| crystal | symmetry | case | method | remark | result | measured |
|---|---|---|---|---|---|---|
| SnGe9 | R3m | - | GFN1-xTB (tight binding) | - | near-Fermi-level density of states (DOS, window half-width ≈ 0.2 eV) 0.052 states/eV per atom; Voigt–Reuss–Hill shear modulus 29.08 GPa; Young's modulus (Voigt–Reuss–Hill average) 76.27 GPa; C11 105.9 GPa; C12 48.92 GPa; C13 44.23 GPa | - |
| ZrO2 | P42/nmc | +3.38% shear strain between [110] and [001] | DFT-PBEsol | - | calculated band-gap energy 4.0 eV | unstrained ZrO2 (tetragonal, P42/nmc): band gap 5.8 eV |
| Heusler LuCu2In | Fm-3m | at 5 GPa | DFT-PBEsol | - | atomic volume 16 A^3/atom | LuCu2In (Fm-3m) at ambient pressure: volume 17.24 Å³/atom (diffraction) |
| RuCoSi4 | P4/mmm | - | DFT-PBE | - | formation energy from the elements -0.4 eV per atom | - |
| Ba2AlTaO6 | P4/mmm | - | DFT-PBE | doubtful: it includes the strain energy of another functional's geometry | formation energy from the elements -2.9 eV per atom | - |
| Au7Zn | P2/m | uniaxial strain ε = -0.75% along [010] | MACE-MPA-0 (machine-learned potential) | - | atomic volume 18 A^3/atom | - |
| GaAlSb2 | R3m | - | DFT (LDA) | doubtful: the gap is so narrow that the bands may be crossed or inverted | calculated band-gap energy 0.1 eV | - |
| Ge3Si | C2/m | biaxially strained by -3% in the (001) plane | PET-MAD-S 1.6 (machine-learned potential) | - | frequency of the lowest Γ-point optical mode (negative values denote imaginary frequencies) 67.22 cm⁻¹ | - |
| BaSrMg4Sb4 | P-3m1 | - | DFT-PBE | without LO-TO splitting | highest optical phonon frequency at Γ 250 cm⁻¹ | - |
| cubic SrTiO3 | Pm-3m | -1.6% biaxial strain in the (001) plane | DFT-PBE | - | frequency of the lowest Γ-point optical mode (negative values denote imaginary frequencies) -179.6 cm⁻¹; mean electronic dielectric constant ε∞ 6.308 | unstrained SrTiO3 (cubic perovskite, Pm-3m): electronic permittivity 5.1 (single crystal, ellipsometry) |
| KY2AgO4 | C2/m | biaxially strained by -2.4% in the (010) plane | DFT-PBEsol | - | strain energy 10.72 meV/atom; average in-plane normal stress (+ tensile, − compressive) -4.749 GPa | - |
| NaMgAs | P4/nmm | biaxially strained by +1.2% in the (001) plane | DFT-PBE | - | unit-cell edge length a 4.472 Å; cell length c 7.122 Å; volumetric mass density 2.849 g/cm^3; ⟨dNN⟩ 2.801 Å; shortest Mg nearest-neighbour distance 2.712 Å; distance from Mg to its farthest first-shell neighbor 2.712 Å | unstrained NaMgAs (P4/nmm): a = 4.417, c = 7.13 Å (diffraction) |